InAlTe3 (space group P63/mmc) | r²SCAN (remark: doubtful: it includes the strain energy of another functional's geometry) | formation energy per atom: -0.29 eV atom⁻¹
gray selenium (Se), +0.8% biaxial strain in the (10-10) plane | HSE06 | theoretical lowest direct band-gap energy E_dir: 1.056 eV; vs experimental value: unstrained Se (P3221): smallest direct gap = 1.95 eV (at an unstated temperature)